Calculated properties

DFT-PBEsol run on orthorhombic ordered W0.5Mo0.5N (Pnnm) finished: density of states within about 0.2 eV of the Fermi level = 0.413 states/eV per atom
vdW-DF-cx run on vulcanite (copper(II) telluride), freestanding sheet, thickness of 3 layers finished: density of states within about 0.2 eV of the Fermi level = 0.348 states/eV per atom
DFT-PBE run on CsCl-type LiHg (Pm-3m), neutral Li vacancy, 32-atom cell finished: density of states within about 0.4 eV of the Fermi level = 0.331 states/eV per atom
DFT-PBEsol run on zinc-blende AlP (F-43m), (110) surface, 7.8 Å film (remark: doubtful: it includes the strain energy of another functional's geometry) finished: surface energy = 0.98 J/m²
DFT (LDA) run on rock-salt ZrC (Fm-3m), (001) surface, 9.3 Å film finished: density of states within about 0.2 eV of the Fermi level = 0.182 states/eV per atom
DFT (LDA) run on K5Cl4I (C2/m), neutral Cl vacancy (site 1 of 2), 30-atom cell (remark: doubtful: the moment doesn't fit the electron count, so bands are partly filled on this k-mesh) finished: net spin moment of the cell = 0.778 μB, largest spin moment on one atom = 0.108 μB
WC run on NiAs-type nickel monotelluride (P63/mmc), (10-10) slab, slab thickness = 10.3 Å finished: work function = 4.59 eV
DFT-PBE run on rhombohedral ordered Ba0.5Sr0.5F2 (R-3m), (11-20) slab, slab thickness = 4.3 Å finished: mean distance to the nearest neighbour = 2.455 Å, distance between the film's outermost nuclei = 2.325 Å, shortest distance between two atoms = 2.412 Å
DFT-PBE run on paratellurite (tellurium(IV) oxide), (001) slab, slab thickness = 7.4 Å (remark: doubtful: it includes the strain energy of another functional's geometry) finished: surface energy = 0.39 J/m²
LAK run on monoclinic ordered Sn0.75Si0.25O2 (C2) (remark: doubtful) finished: hole mass (harmonic mean over directions) = 6.293 m_e
PBE+D3 run on trigonal In2NP (P3m1), (11-20) slab, slab thickness = 7.8 Å (remark: doubtful: it includes the strain energy of another functional's geometry) finished: surface energy = 0.57 J/m²
hybrid DFT (HSE06) run on trigonal ordered In0.5Ga0.5N (P3m1), P substituting for N (P(N)) (site 2 of 6), 1 out of 18 finished: theoretical widest gap near the Fermi level = 0.418 eV, theoretical gap between filled and empty levels = 0.418 eV; vs measured: In0.5Ga0.5N (alloy, wurtzite, P63mc): band gap = 1.75 eV (film, 295 K, optical absorption)